Simulation summary

| formula | space group | theory | result | measured |
|---|---|---|---|---|
| MnC2N2S2 | P-1 | r2SCAN+rVV10 | largest local spin magnetic moment μ_spin 4.399 μB | MnC2N2S2 (C2/m): ordered moment 4.02 μB (for Mn, 1.5 K, neutron powder diffraction) |
| Ga5InN4As2 | Cm, #8 | r2SCAN+D3(BJ)-ATM | density of states within about 0.4 eV of the Fermi energy 0.044 states/eV per atom | - |